DFT results

r2SCAN predicts that a (001)-oriented rocksalt CaSe surface (space group Fm-3m) (8.8-Å-thick slab) has a calculated minimum direct energy gap of 2.737 eV. Experiment gives bulk CaSe (Fm-3m) a smallest direct gap of 4.9 eV.